1. triclinic C2F6Hg2O6Se2 [P-1], under an applied pressure of 1.5 GPa: DD-r2SCANH calculated band gap 5.8 eV
2. hexagonal dihafnium sulfide [P63/mmc], -0.8% axial strain in the [1-100] direction: SCAN+rVV10 (remark: doubtful) density of electronic states g(E) within roughly 0.2 eV on either side of the Fermi level 0.442 states/eV per atom
3. orthorhombic K4Au2PBi [Amm2], +1% axial strain in the [100] direction: LAK calculated band gap 1.3 eV
4. Nd2O3 [P-3m1]: DFT (PBEsol) (remark: doubtful: the cell may not be fully relaxed) average volume per atom 14 Å³/atom [experiment: Nd2O3 (P321): volume 15.35 Å³/atom (diffraction)]
5. trigonal Pt2TiS3Se3 [P3m1], under biaxial strain of +0.8% in the (0001) plane: HSEsol calculated minimum direct energy gap 0.915 eV
6. tetragonal AuIn3Sr4N4 [I4mm], under biaxial strain of -0.75% in the (001) plane: DFT (r2SCAN) average volume per atom 20 Å³/atom
7. rock-salt ScN [Fm-3m]: TPSS density of electronic states g(E) within roughly 0.2 eV on either side of the Fermi level 0.022 states/eV per atom
8. orthorhombic NiCo3Ru [Imm2]: DFT (PBEsol) magnetic moment per atom 0.0 μB per atom
9. tetragonal VBiBa2N4 [P4mm]: DFT (r2SCAN) average volume per atom 18 Å³/atom
10. orthorhombic C4H10N2O4 [P212121], under an applied pressure of 4 GPa: rVV10 average volume per atom 7 Å³/atom [experiment: C4H10N2O4 (P212121) at ambient pressure: volume 8.11 Å³/atom (diffraction)]
11. PbCd2ZnSe4 [Pm]: SevenNet-l3i5 (machine-learned potential) formation energy -0.6 eV per atom
12. tetragonal SnPbGa2Rb2 [P4mm]: DFT (LDA) calculated band gap 0.0 eV
13. cubic GaCo2Fe [Fm-3m], under an applied pressure of 1.5 GPa: BEEF-vdW average volume per atom 12 Å³/atom [experiment: GaCo2Fe (Fm-3m) at ambient pressure: volume 11.80 Å³/atom (diffraction)]
14. MnAgCuAl [F-43m], +2% biaxial strain in the (001) plane: DFT (PBEsol) density of electronic states g(E) within roughly 0.2 eV on either side of the Fermi level 0.341 states/eV per atom, mean magnitude of the group velocity on the Fermi surface 7.622 10⁵ m/s, spin polarization around the Fermi energy -7.85 %, highest spin moment of any atom 3.529 μ_B, magnetocrystalline anisotropy energy (MAE, easy axis positive) 0.001 meV per atom, uniaxial magnetocrystalline anisotropy constant Ku (positive for easy axis) 0.016 MJ/m³
15. trigonal Ca2AsI [P3m1]: DFT (LDA) formation energy -1.6 eV per atom
16. triclinic RuTeCl [P1]: N12 (remark: doubtful: it includes the strain energy of another functional's geometry) energy relative to the C2/m ordering -1.120 meV per atom